DFT results

When C<sub>4</sub>H<sub>2</sub>N<sub>4</sub>S<sub>4</sub> (C2/c) (under 6 GPa) is calculated with HSE06+D3, the lattice constant a is 8.873 Å, the lattice constant b is 4.476 Å, the lattice constant c is 16.62 Å, the density is 2.397 g/cm³, the mean distance to the nearest neighbour is 1.355 Å and the shortest distance from H to its first shell of neighbours is 1.080 Å. As measured, C4H2N4S4 (C2/c) has a = 9.706, b = 4.898, c = 18.008 Å (single crystal, 291 K, single-crystal X-ray diffraction, on the paper's own axes).

When Y2TaCo2 (Immm) is calculated with r²SCAN (remark: doubtful), the lattice constant a is 3.811 Å.

We ran r²SCAN on HfTiSi4 (F222) (-2.4% biaxial strain in the (001) plane) and found that its lattice constant a is 4.794 Å, its lattice constant b is 8.220 Å, its lattice constant c is 8.780 Å, its density is 6.502 g/cm³, its mean distance to the nearest neighbour is 2.578 Å and its shortest distance from Si to its first shell of neighbours is 2.561 Å.

When TaFeGa5 (P4/mmm) (-0.75% biaxial strain in the (001) plane) is calculated with r²SCAN, the lattice constant a is 4.008 Å, the lattice constant c is 6.555 Å, the density is 9.234 g/cm³, the mean distance to the nearest neighbour is 2.510 Å, the shortest distance from Ta to its first shell of neighbours is 2.816 Å and the longest distance from Ta to its first shell of neighbours is 2.834 Å.

When Sr<sub>2</sub>CaBi<sub>2</sub> (Cmc2<sub>1</sub>) (ε<sub>biax</sub> = +1% in the (001) plane) is calculated with GGA-PBEsol, the lattice constant a is 5.174 Å, the lattice constant b is 19.17 Å, the lattice constant c is 7.407 Å, the density is 5.726 g/cm³, the mean distance to the nearest neighbour is 3.247 Å and the shortest distance from Bi to its first shell of neighbours is 3.060 Å.

When BaTiAs<sub>2</sub>O<sub>8</sub> (P-3) (ε<sub>biax</sub> = +4.5% in the (0001) plane) is calculated with HSE, the lattice constant a is 5.373 Å, the lattice constant c is 7.394 Å, the density is 4.159 g/cm³, the mean distance to the nearest neighbour is 1.809 Å, the shortest distance from O to its first shell of neighbours is 1.657 Å and the longest distance from O to its first shell of neighbours is 1.937 Å.

We ran r²SCAN on W<sub>3</sub>GeSi<sub>5</sub> (I4mm) and found that its lattice constant a is 3.232 Å, its lattice constant c is 23.60 Å, its density is 10.29 g/cm³ and its mean distance to the nearest neighbour is 2.590 Å.

We ran r²SCAN on Ru<sub>2</sub>IrO<sub>6</sub> (P-3m1) (ε<sub>biax</sub> = -1.6% in the (0001) plane) and found that its lattice constant a is 3.390 Å, its lattice constant c is 8.443 Å, its density is 9.690 g/cm³, its mean distance to the nearest neighbour is 2.081 Å, its shortest distance from Ru to its first shell of neighbours is 2.079 Å and its longest distance from Ru to its first shell of neighbours is 2.129 Å.